When the Sc3P (100) surface (space group Pnma) (P termination above 2 Sc) is calculated with DFT-r2SCAN, the workfunction is 3.1 eV. We ran r²SCAN with HSE06 band edges on MgGaF5 (space group C2221) (remark: only lower bounds) and found that its p-type Fermi-level pinning energy relative to the valence band maximum is 1.16 eV and its n-type pinning energy below the conduction band minimum is 1.61 eV. When the SrB4S7 (110) surface (space group Pmn21) (B termination above S) is calculated with DFT-r2SCAN, the height of occupied surface states above the valence-band maximum (VBM) is 0.55 eV, the energy of the lowest unoccupied surface state below the CBM is 1.29 eV and the isotropic part of the surface stress tensor (positive for tension) is 0.4 N/m. We ran r²SCAN with HSE06 band edges on Zr at the Sc position in MgSc2S4 (space group Fd-3m) (remark: further charges may be stable) and found that its number of unpaired electrons (q = +1) is 0.00 and its number of unpaired electrons (q = 0) is 1. We ran DFT-r2SCAN on the LuAgPb (10-10) surface (space group P-62m) (a half-occupied layer of Ag termination above LuAgPb) and found that its workfunction is 4.0 eV. We ran r²SCAN with HSE06 band edges on an O self-interstitial in Sc6WO12 (space group R-3) and found that its ZPL of the conduction-band-to-defect transition (initial charge state +1) is 3.53 eV, its Franck-Condon shift dFC for capture of an electron by a center of charge +1 is 0.98 eV, its mean energy of the phonons coupled to electron capture by a center of charge +1 is 63 meV, its lower bound on the electron–phonon coupling strength (Huang–Rhys S) for electron capture at defect charge +1 is 15.5, its classical electron capture barrier ΔEb (initial charge +1) is 1.67 eV and its luminescence band maximum for radiative capture of an electron by the defect with charge +1 is 2.56 eV. We ran DFT-HSE06 on the MoTe2 (0001) surface (space group P63mc) (Te termination above Mo, Te and Te, from the bulk band edges) and found that its electron affinity is 3.9 eV. When MoTe2 (P63/mmc) is measured, the electron affinity is 4.14 eV (film, 5.6 nm, UPS valence edge combined with the Tauc gap). When the (101) surface of Hf2Pd (space group I4/mmm) (ending in half a plane of Pd over Hf) is calculated with DFT-r2SCAN, the workfunction is 4.0 eV.